Computed values

C₁₂H₂₈NiP₂Se₄ (P2₁/c) (at 4.5 GPa) was studied in optB88-vdW, where its calculated E_g (direct) equals 1.060 eV.

Cs2SnGeI6 (R3m) (+2% uniaxial strain along [11-20]) was studied in HSE06@PBE, where its calculated E_g (direct) equals 0.565 eV. As measured, Cs2SnGeI6 (alloy, R3m) has a band gap of 1.5 eV (film, optical absorption).

MoS₂ (P6̄m2) (-1.5% biaxial strain in the (0001) plane) was studied in rVV10, where its calculated E_g (direct) equals 1.952 eV.

Within r²SCAN, In5AlP4As2 (P3m1) (+3% biaxial strain in the (11-20) plane, other dimensions held) is found to have a calculated E_g (direct) of 0.279 eV.

Within r2SCAN0, LaLuAl2O6 (P4/mmm) is found to have a calculated E_g (direct) of 6.051 eV.

Within HSE, Mg3Sn2S2Te3 (R3m) is found to have a calculated E_g (direct) of 1.066 eV.

Within HSE06+D3, C₆H₁₄N₄O₄S₂ (P1̄) is found to have a calculated E_g (direct) of 3.678 eV.

Within HSE, InGa₃Al₃Sb₇ (R3m) is found to have a calculated E_g (direct) of 0.728 eV.

Within BLYP+D3, BaSnO3 (R-3) (at 20 GPa) is found to have a calculated E_g (direct) of 3.245 eV. Experiment gives BaSnO3 (cubic perovskite, Pm-3m) at ambient pressure a smallest direct gap of 3.57 eV (single crystal, 300 K, STEM-EELS).

W₂TiS₅Te (Cm) (-0.5% biaxial strain in the (001) plane) was studied in r2SCAN+D3(BJ), where its calculated E_g (direct) equals 0.416 eV.

Within HSE06+D3, ScSeCl (Pmmn) is found to have a calculated E_g (direct) of 2.436 eV and a median of the optical transition energies of 6.499 eV.

C₆H₆N₂O₄S (Cc) (+2.25% shear strain between [001] and [010]) was studied in GLLB-SC, where its calculated E_g (direct) equals 4.057 eV.